{"compound": "A15 Nb₃Rh", "system": "-2% biaxial strain in the (111) plane", "method": "MACE-MPA-0 (machine-learned potential)", "remark": "without LO-TO splitting", "maximum zone-center phonon frequency (no LO-TO splitting) [cm^-1]": 267}
{"compound": "Mg₄GeS₅", "space_group": "I4", "method": "PET-MAD-S 1.6 (machine-learned potential)", "G_VRH [GPa]": 48.79, "Young's modulus E in the Hill approximation [GPa]": 119.8, "elastic modulus C11 [GPa]": 145.3, "elastic modulus C12 [GPa]": 43.26, "elastic modulus C13 [GPa]": 36.12, "elastic modulus C33 [GPa]": 139.9}
{"compound": "SnSi₂Ge₃", "space_group": "I-4m2", "system": "-1% uniaxial strain along [001]", "method": "PBEsol on HSE06 bands + SOC", "directionally averaged electron mobility at 300 K [cm²/(V s)]": 537.7, "electron mobility along the stress direction at 300 K [cm²/(V s)]": 19.51, "mean electron mobility transverse to the applied stress at 300 K [cm²/(V s)]": 796.8, "isotropically averaged hole mobility (T = 300 K) [cm²/(V s)]": 2686, "hole mobility parallel to the applied stress at 300 K [cm²/(V s)]": 2398, "mean transverse hole mobility μ_h (⊥ loading axis, T = 300 K) [cm²/(V s)]": 2830}
{"compound": "BaLaAg₂Sb₂", "space_group": "P-3m1", "system": "on the lattice of BaLaPd2Sb2", "method": "r2SCAN", "electronic density of states near the Fermi level (within about 0.2 eV) [states/eV per atom]": 0.484, "isotropically averaged Drude plasma energy [eV]": 2.218, "intraband plasma energy for polarisation parallel to the basal plane [eV]": 2.695, "product of resistivity and electron mean free path, averaged over directions [10⁻¹⁶ Ω m²]": 35.01, "basal-plane resistivity scaling figure of merit (ρ_0λ) [10⁻¹⁶ Ω m²]": 23.84}
{"compound": "CsGaH2", "space_group": "Cmcm", "method": "PBEsol", "E_form [eV per atom]": -0.27}
{"compound": "MoWO₅", "space_group": "I4mm", "method": "HSE06", "compression modulus [GPa]": 166}
{"compound": "Ca₂Ag₅AuGa₄", "space_group": "Immm", "method": "PET-MAD-S 1.6 (machine-learned potential)", "G_VRH [GPa]": 35.83, "Young's modulus E in the Hill approximation [GPa]": 92.84, "ω_max(Γ) of the simulation cell [cm^-1]": 229.7, "ΔH_mix relative to CaAg₃Ga₂ (Cmmm) and CaAu₃Ga₂ (Cmmm) [meV per atom]": -3.153, "ν_H": 0.296, "longitudinal sound velocity v_l (polycrystalline) [km s⁻¹]": 3.974}
{"compound": "Zr₄AuInN₂", "space_group": "P-6m2", "method": "WC", "electronic density of states near the Fermi level (within about 0.2 eV) [states/eV per atom]": 0.532}
{"compound": "NaGaSnO₄", "space_group": "I-4", "method": "PBEsol", "elastic modulus C13 [GPa]": 31.71, "elastic modulus C33 [GPa]": 37.81, "elastic modulus C44 [GPa]": 22.88, "ν_H": 0.303, "longitudinal sound velocity v_l (polycrystalline) [km s⁻¹]": 3.953, "transverse elastic wave velocity in the polycrystal [km s⁻¹]": 2.103}
{"compound": "Cs2SeI4", "space_group": "I4/mmm", "system": "-1.2% biaxial strain in the (001) plane", "method": "PBEsol", "lowest ω_opt(Γ) (< 0 if imaginary) [cm^-1]": 13.55, "one-third of the trace of the high-frequency dielectric tensor": 4.192, "directionally averaged long-wavelength refractive index": 2.047}
{"compound": "SrLu₂S₂H₄", "space_group": "I4/mmm", "method": "SOGGA", "compression modulus [GPa]": 80}
{"compound": "GaAl₂P₂As", "space_group": "P3m1", "system": "+1.5% biaxial strain in the (0001) plane", "method": "r2SCAN", "unit-cell parameter a [Å]": 3.972, "c [Å]": 9.515, "crystal density [g/cm3]": 3.327, "avg. NN distance r_NN [Å]": 2.388, "shortest As–X distance (X in the first shell) [Å]": 2.440, "first-shell As bond distance (max.) [Å]": 2.454}
{"compound": "Mg₂SnS₃O", "space_group": "Cm", "system": "+3.6% shear strain between [001] and [010]", "method": "HSE06", "calculated E_g (direct) [eV]": 1.333, "ΔE vs. the undeformed cell [meV per atom]": 1.830, "shear component of the stress tensor [GPa]": 0.761}
{"compound": "Zr₃SeS₅", "space_group": "R3", "system": "+0.5% biaxial strain in the (0001) plane", "method": "PET-OMAD-S+D3(BJ) (machine-learned potential)", "atomic volume [Å3/atom]": 21.0}
{"compound": "Mg₄ZnCu₃", "space_group": "P4/mmm", "method": "PET-MAD-S 1.6 (machine-learned potential)", "atomic volume [Å3/atom]": 15.7}
{"compound": "Zr₆Ta₃Ir₂Rh", "space_group": "Cmmm", "method": "BEEF-vdW", "electronic density of states near the Fermi level (within about 0.4 eV) [states/eV per atom]": 0.933, "ΔH_mix relative to Zr₂TaRh (P4/mmm) and Zr₂TaIr (P4/mmm) [meV per atom]": -4.283}
{"compound": "alpha-beryllium oxide", "experiment": "band gap 10.4 eV", "method": "r²SCAN0", "calculated E_g (direct) [eV]": 10.84}
{"compound": "Ta₂Fe₂MoNi", "space_group": "C2/m", "method": "HSE06", "remark": "doubtful", "ΔH_mix relative to Ta₂Fe₃Ni (R-3m) and Ta₂Mo₃Ni (R-3m) [meV per atom]": 23.10}
{"compound": "Cu₃PSe₄ (copper selenophosphate)", "space_group": "P-43m", "system": "-1% biaxial strain in the (001) plane", "experiment": "unstrained Cu3PSe4 (Pmn21): band gap 1.35 eV (optical band gap)", "method": "HSE06", "remark": "doubtful", "calculated band gap [eV]": 0.30}
{"compound": "CaMgO2", "space_group": "Pmmn", "method": "r2SCAN", "static dielectric constant": 27.0}
{"compound": "TiAg2Sb", "space_group": "P4/mmm", "method": "PET-OMAD-S (machine-learned potential)", "E_form [eV per atom]": -0.14}
{"compound": "CaPt₃Cu₂", "space_group": "P6/mmm", "method": "TM", "atomic volume [Å3/atom]": 16.7}
{"compound": "Ag₂InGaSSe₃", "space_group": "P1", "method": "HSE06", "E_form [eV per atom]": -0.57}
{"compound": "Sr2Sb", "space_group": "I4/mmm", "experiment": "volume 36.29 Å³/atom (diffraction)", "method": "HSEsol", "atomic volume [Å3/atom]": 36.5}
{"compound": "SrZnAsF", "space_group": "P4/nmm", "method": "DD-RSH-CAM", "calculated band gap [eV]": 1.99}
{"compound": "Sn₄PbGeSi₂", "space_group": "Cm", "system": "+3% biaxial strain in the (001) plane", "method": "r2SCAN", "atomic volume [Å3/atom]": 31.0}
{"compound": "CoGaSn", "space_group": "F-43m", "method": "PBEsol", "atomic volume [Å3/atom]": 16.7}
{"compound": "LaPd2GeSi", "space_group": "I4mm", "method": "PBEsol", "atomic volume [Å3/atom]": 18.4}
{"compound": "HfZn3", "space_group": "Pm-3m", "method": "HSE06", "calculated band gap [eV]": 0.00}
{"compound": "Mn3AgAs", "space_group": "P-4m2", "method": "r2SCAN", "total magnetic moment per atom [μB/atom]": 0.00}
{"compound": "Al₅N₂As₂Sb", "space_group": "R3m", "method": "HSE06", "remark": "doubtful", "electronic density of states near the Fermi level (within about 0.2 eV) [states/eV per atom]": 0.050}
{"compound": "YNbO4", "space_group": "P2/c", "system": "+2.4% uniaxial strain along [100]", "experiment": "unstrained YNbO4 (C2/c): band gap 4.1 eV (powder, absorption edge and luminescence excitation)", "method": "HISS", "calculated E_g (direct) [eV]": 6.283, "ΔE vs. the undeformed cell [meV per atom]": 5.721, "uniaxial stress (tension positive) [GPa]": 6.404}